Simulation summary

compound, space group, theory, remark, calculated minimum direct band gap [eV], calculated fundamental gap including spin–orbit effects [eV], measured
Tm2O3, C2/m, HSE06, 4f levels left out, 5.94, 5.74, "Tm2O3 (Ia-3): band gap 5.4 eV (optical edge), band gap 5.48 eV (optical spectra)"